DFT results

According to DFT-LDA, BiLiSr in I4_1md, #109 (remark: doubtful: it includes the strain energy of another functional's geometry) has an enthalpy of formation of -0.78 eV per atom.
At the r2SCAN meta-GGA level, BiAlCa2O6 in I4/m, #87 (remark: doubtful) shows a hole effective mass mh* harmonically averaged over directions of 1.772 m₀.
According to PET-OMat-S (machine-learned potential), Pt3Co in C2/m, #12 has a volume per atom of 14.6 Å³ per atom. As measured, Pt3Co (Pm-3m) has a volume of 14.06 Å³/atom (diffraction).
According to r2SCAN meta-GGA, Ir (-2.25% [111] uniaxial strain) has a basal-plane ρλ of 3.655 10⁻¹⁶ Ω m², a product of resistivity and electron mean free path along the c direction of 3.848 10⁻¹⁶ Ω m², an energy relative to the unstrained structure of 15.06 meV/atom and a σ (uniaxial, tension positive) of -15.57 GPa.
According to HSE06 hybrid DFT, InGa2BN4 in Pm has an enthalpy of formation of -0.19 eV per atom.
At the B3PW91 level, AgLuFr2Br6 in Fm-3m, #225 shows a computed band gap Eg of 4.55 eV.
At the PET-OMAD-S (machine-learned potential) level, BeTe in F-43m, #216 (sheared by +3.38% between the [110] and [001] axes) shows an orientation-averaged phonon thermal conductivity at 300 K of 83.76 W/m-K and an average lattice thermal conductivity of the isotopically pure crystal at 300 K of 157.5 W/m-K.
At the r2SCAN meta-GGA level, SnAg2H6 in P-3m1, #164 shows a density of states within about 0.2 eV of the Fermi energy of 0.103 states/eV per atom.